1. Ca₂ScPt₇As₃ (calcium scandium platinum arsenide) in I4̄m2, No. 119: r2SCAN+rVV10 calculated band-gap energy 0.00 eV
2. Pd₂TlTe (palladium thallium telluride) in P6̄m2, No. 187: r2SCAN+rVV10 calculated band-gap energy 0.00 eV
3. Ba2Pt4Ge5 in Cmcm: HSE calculated band-gap energy 0.00 eV
4. Tl₂ZrGe₃O₉ in P6₃/m, No. 176: HSE calculated band-gap energy 4.39 eV
5. Sc₂PtSi (scandium platinum silicide) in P2₁/m, No. 11: r²SCAN calculated band-gap energy 0.00 eV
6. Ca₈BiMo₁₅O₃₂ (calcium bismuth molybdenum oxide) in C2/m, No. 12: r2SCAN+U calculated band-gap energy 2.39 eV
7. Rb₂CN₂ in C2/m, No. 12, start: r²SCAN: GW (G0W0@r2SCAN) calculated band-gap energy 5.61 eV
8. K₂Cu₂ThS₄ (potassium copper thorium sulfide) in C2/m, No. 12: r²SCAN calculated band-gap energy 1.29 eV [experiment: band gap = 2.17 eV (optical measurement)]
9. Ba₄Ta₂O₉ (barium tantalum oxide) in P6̄, No. 174: HSE calculated band-gap energy 5.19 eV
10. TmBi₃Nb₁₂O₃₆ (thulium bismuth niobium oxide) in Cm, No. 8, spin polarisation off: r2SCANh (remark: 4f levels left out) calculated band-gap energy 3.46 eV
11. Hg₈Cd₇NbTe₈Se₈ in P1, No. 1: HSE calculated band-gap energy 0.00 eV
12. SnNbO₄ (tin niobium oxide) in Cm, No. 8: evGW0 calculated band-gap energy 2.60 eV
13. Sr24Hf3GeO32 in Pm-3m: HSE calculated band-gap energy 4.41 eV
14. ilmenite-type TiSnO₃ in R3̄, No. 148: HSE calculated band-gap energy 2.18 eV [experiment: band gap = 1.82 eV (powder, diffuse reflectance)]
15. Rb₂PtC₂ (rubidium platinum carbide) in P3̄m1, No. 164: HSE calculated band-gap energy 1.79 eV
16. Li4WO5 in P-1: HSE calculated band-gap energy 5.17 eV [experiment: optical gap = 4.12 eV (powder, absorption onset in UV-Vis diffuse reflectance)]